How well do first-principles methods describe C12H14Cl4N4O2Pt (P-1)?

### Volume
| source | value | notes |
|---|---|---|
| r2SCAN+D3(BJ) | 10.91 Å³/atom | calculated |
| r2SCAN+rVV10 | 10.78 Å³/atom | calculated |
| rVV10 | 11.01 Å³/atom | calculated |
| measured | 11.25 Å³/atom | 173 K, diffraction |
| measured | 11.39 Å³/atom | 173 K, diffraction |